Simulation summary

Within DFT (PBEsol), Cr3MnSe4 [P2/m] is found to have a density of states within about 0.2 eV of the Fermi level of 0.743 states/eV per atom, a spin polarisation near the Fermi level of -16.55 % and a largest spin moment on one atom of 3.456 μB.
eta-Zn₂Mg was studied in TPSS (remark: doubtful: it includes the strain energy of another functional's geometry), where its formation energy equals -0.1 eV per atom. Measurements on Zn2Mg (P63/mmc) find a formation enthalpy of -32.7 kJ/mol, or -0.113 eV/atom (298 K, tin solution calorimetry).
Within PBE+D3(BJ), VWS₄ [#164] is found to have a density of states within about 0.4 eV of the Fermi level of 0.275 states/eV per atom, a spin polarisation near the Fermi level of -18.04 % and a largest spin moment on one atom of 0.627 μB.
HfBaSi₃O₉ [#188] (biaxially strained by +0.8% in the (0001) plane) was studied in r2SCAN meta-GGA, where its volume equals 14 Å³ per atom. Experiment gives unstrained HfBaSi3O9 (P-6c2) a volume of 14.20 Å³/atom (diffraction).
Within B3PW91, Pb₂SSe [#12] is found to have a theoretical band gap of 1.0 eV. Experiment gives PbS0.5Se0.5 (alloy, Fm-3m) a band gap of 0.33 eV (300 K).
Within r2SCAN meta-GGA, BaAlGeH [P3m1] is found to have a formation energy of -0.6 eV per atom.
Within DFT (PBE), Ga4P2AsSb [Pm] (on the lattice of In4P2AsSb) is found to have a mean distance to the nearest neighbour of 2.600 Å and a mean distance from the Ga site to its 4 nearest neighbours of 2.682 Å.
NbTaSb₂ [#44] was studied in DFT (PBEsol), where its volume equals 21 Å³ per atom.
Within HSE06@PBE, a freestanding sheet of SnSSe (in-plane εxx = εyy = +2%) is found to have an electron affinity of 5.1 eV.
Within PBE0, Cd₃MgS₂Se₂ [#156] (keeping the MgZn₃S₂Se₂ lattice) is found to have a theoretical smallest direct gap of 3.019 eV.
Within DFT (PBEsol), CoP [#187] is found to have a volume of 12 Å³ per atom. Experiment gives CoP (Pnma) a volume of 11.66 Å³/atom (diffraction).
NaMoO2 [R-3m] (+2.4% biaxial strain in the (0001) plane) was studied in DFT (PBE), where its density of states within about 0.2 eV of the Fermi level equals 0.309 states/eV per atom, its mean Fermi velocity equals 5.903 10⁵ m/s, its energy relative to the unstrained cell equals 12.67 meV/atom and its mean in-plane stress, positive in tension equals 7.515 GPa.